DFT results

Calculations on Ge3Sn3N8 (space group No. 9) with r2SCAN yield a me* of 0.19 m_e.

With PET-MAD-S 1.6 (machine-learned potential), we obtain for the Li-Au compound LiAu3 (space group No. 139) ((001) in-plane biaxial strain of +2.25%) a mean atomic volume of 16.8 Å3/atom. In experiments on unstrained LiAu3 (Pm-3m), the volume is 15.68 Å³/atom (diffraction).